First-principles data

indium nitride, +0.5% biaxial strain in the (0001) plane / PBE+D3 / energy difference ΔE with respect to the unstrained lattice 0.591 meV/atom / mean in-plane normal stress in the tension-positive convention 1.171 GPa
germanium dioxide (I4₁/amd, no. 141) / PBEsol / lowest optical-branch frequency at the BZ center (negative for an imaginary mode) 191.8 1/cm / ε_∞ (isotropic average) 4.037; vs measured: GeO2 (P42/mnm): electronic permittivity 4.1 (in the basal plane)
Cu₃Mn₂ (I4/mmm, no. 139) / PBEsol / net magnetization 1.47 Bohr magnetons per atom
Co₄Cs₂O₇Zn₂ (P4₂/mnm, no. 136) / PBE+U / mean atomic volume 14.5 Å³/atom
AgFe₃Ni₂Pt₆ (C2/m, no. 12) / EAM (force field) / mean atomic volume 13.2 Å³/atom
ordered Ga₀.₅Al₀.₅As₀.₅Sb₀.₅ (R3m, no. 160), +4.5% shear strain between [1-100] and [11-20] / GW (G0W0 from PBE) (remark: doubtful: the step to a band edge, which was taken from another method's bands, may not hold here) / calculated energy band gap 0.82 eV
ordered Li₂Zr₀.₅Ti₀.₅SiO₅ (P4mm, no. 99), +2.4% biaxial strain in the (001) plane / PBEsol / hole effective mass (harmonic mean over directions) 1.488 m0 / energy difference ΔE with respect to the unstrained lattice 7.002 meV/atom / mean in-plane normal stress in the tension-positive convention 4.491 GPa
BaAg2As2 (I4/mmm), +3% uniaxial strain along [100] / PBEsol / cell parameter along the c axis 11.01 Å / crystallographic density D_x 7.288 g/cc / mean NN distance 2.810 Å / shortest As nearest-neighbour distance 2.604 Å / longest As bond length in the first coordination shell 2.724 Å / average transverse strain -0.883 %; vs measured: unstrained BaAg2As2 (I4/mmm): a = 4.603, c = 10.867 Å (single crystal, 295 K, single-crystal and powder X-ray diffraction)
zirconium nitride (P6₃/mmc, no. 194), +0.75% shear strain between [11-20] and [0001] / LDA / near-Fermi-level density of states (DOS, window half-width ≈ 0.2 eV) 0.272 states/eV per atom / energy difference ΔE with respect to the unstrained lattice 0.265 meV/atom / shear stress 0.999 GPa
ordered MoS₀.₂₅Se₁.₇₅ (Cm, no. 8), at 2 GPa / GFN1-xTB (tight binding) / calculated energy band gap 1.01 eV
N₄PbSi₂ (Pm, no. 6) / PBEsol / mean atomic volume 12.2 Å³/atom
silicon carbide (P6̄m2, no. 187) / PBE / mean atomic volume 9.1 Å³/atom; vs measured: SiC (R3m): volume 10.35 Å³/atom (diffraction)
ordered In₀.₅Ga₀.₅S₀.₅Se₀.₅ (P6̄m2, no. 187), -2% uniaxial strain along [0001] / SevenNet-0+D3(BJ) (machine-learned potential) / energy difference ΔE with respect to the unstrained lattice 1.089 meV/atom / uniaxial tensile stress (negative in compression) -0.714 GPa
1T-titanium ditelluride (P3̄m1, no. 164), -2.4% biaxial strain in the (0001) plane, other dimensions held / r2SCAN+D3(BJ) / mean NN distance 2.741 Å / shortest Ti nearest-neighbour distance 2.741 Å / longest Ti bond length in the first coordination shell 2.741 Å
FeO₆Sb₂Ti (Pmm2, no. 25) / SevenNet-l3i5 (machine-learned potential) (remark: not the ground state) / mean atomic volume 14.6 Å³/atom
Al₅Ti₂W (Pmm2, no. 25), +1% biaxial strain in the (001) plane / PBEsol / near-Fermi-level density of states (DOS, window half-width ≈ 0.2 eV) 0.571 states/eV per atom / energy difference ΔE with respect to the unstrained lattice 1.518 meV/atom / mean in-plane normal stress in the tension-positive convention 1.667 GPa